crystal, space group, system, method, remark, me* [m_0], observed
wurtzite AlN, P63mc, +1% biaxial strain in the (10-10) plane, revPBE+D3(BJ), -, 0.32, -
monoclinic SnWO5, "Cc, monoclinic", at 6 GPa, r²SCAN, doubtful, 1.39, -
tetragonal PbTi2SnO6, "P4/mmm, tetragonal", at 4.5 GPa, r²SCAN, doubtful, 0.69, -
monoclinic HfSiO4, "P2, monoclinic", +1.5% [001]/[010] shear strain, RPBE, doubtful, 1.89, -
CuTaO3, R-3c, -, PW91, -, 0.56, -
orthorhombic LaScAl2O6, "Imm2, orthorhombic", -, GGA-PBEsol, -, 1.60, -
MoSeTe, P63mc, at 4 GPa, LDA, -, 0.46, -
Sc2HfO5, Cmc21, -, r²SCAN, doubtful, 1.81, -
La4N3F3, P2/m, -, r²SCAN, -, 0.66, -
rhombohedral InScN2, "R3m, rhombohedral", -, WC, -, 0.19, -
α-CsPbBr3, -, +1.5% isotropic strain within the (001) plane, LDA, -, 0.18, -
beta-LuBO3, -, +2% isotropic strain within the (0001) plane, r2SCAN+D3(BJ), -, 0.44, -
cubic K8SeS3, "Pm-3m, cubic", -, AM05, -, 0.35, -
monoclinic SnGe2SiO8, "C2/m, monoclinic", -, r²SCAN, -, 0.29, -
β-Li2SO4, "P2_1/c, monoclinic", -, r²SCAN, -, 0.63, -
MoS2, -, "freestanding sheet, under an in-plane biaxial strain of +1.5%", non-SCC DFTB+LJ (tight binding), -, 0.57, -
rhombohedral Bi2Te3, "R-3m, rhombohedral", -0.75% isotropic strain within the (0001) plane, optB86b-vdW, doubtful: the gap is so narrow that the bands may be inverted, 0.08, "unstrained Bi2Te3 (tetradymite, R-3m): electron mass 0.58 m_e (density-of-states)"
defect chalcopyrite CdGa2Se4, I-4, -, GGA-PBEsol, -, 0.13, "electron mass 0.14 m_e (single crystal, 13 K, analysis of measured exciton spectra)"
LaSb5O12, R-3m, "+2.4% biaxial strain in the (0001) plane, other dimensions held", GGA-PBEsol, doubtful, 1.45, -
Al2PSb, R3m, +3.6% shear strain between [1-100] and [11-20], r²SCAN, -, 0.35, -
WMoTe4, -, freestanding sheet, GLLB-SC, -, 0.38, -
orthorhombic TaNbN2, "Imm2, orthorhombic", -, RPBE, -, 0.46, -
BaSrZrTiO6, Pmm2, -1.5% uniaxial strain along [001], vdW-DF-C09, -, 0.58, -
tetragonal GaNbO4, "P-4m2, tetragonal", -, r²SCAN, doubtful, 0.76, -
trigonal Ga2AlAs3, "P3m1, trigonal", -, rSCAN, -, 0.08, -
monoclinic Mg2TiSn3O10, "Cm, monoclinic", -, GGA-PBE, -, 0.46, -
rhombohedral GaBP2, "R3m, rhombohedral", +1.6% isotropic strain within the (0001) plane, PBE+D3, -, 0.33, -
HfSnS2Se2, P3m1, -, PBE+D3(BJ), -, 0.39, -
rhombohedral Al5P2As3, "R3m, rhombohedral", -, PBE+D3, -, 0.32, -
monoclinic WMo3S2Se6, "Cm, monoclinic", "(100) biaxial strain, ε∥ = -4.5%, ε⊥ = 0", PBE+D3(BJ), doubtful, 0.39, -
monoclinic HfTiO4, "Pc, monoclinic", uniaxial [001] strain of -0.75%, GGA-PBEsol, doubtful, 2.96, -
CdSSe4, Pmn21, -, LDA, -, 0.29, -